Calculated properties

ScInO3 (R-3) was studied in HSE06, where its calculated band gap equals 4.88 eV.
ordered Ga0.5Al0.5Sb (R3m) was studied in G0W0 with spin-orbit coupling, where its calculated band gap equals 0.88 eV.
Within r²SCAN, RbNpO3 (Pm-3m) is found to have a calculated band gap of 0.00 eV.
ordered AgIn0.5Al0.5Se2 (I-4) was studied in HSE06, where its calculated band gap equals 1.60 eV.
Within HSE06, Ba2Si5N8 (Pmn2_1) is found to have a calculated band gap of 4.12 eV. Measurements on it find an optical gap of 3.98 eV (approximate).
Within DD-r2SCANH with spin-orbit coupling, Cd3Te2S (Imm2) is found to have a calculated band gap of 1.59 eV.
calcium pyrovanadate (P-1) was studied in HSE06, where its calculated band gap equals 4.55 eV. In experiments on it, the band gap is 2.67 eV (powder, UV-visible absorption edge).
La3OsO7 (Cmcm) was studied in r²SCAN, where its calculated band gap equals 1.24 eV.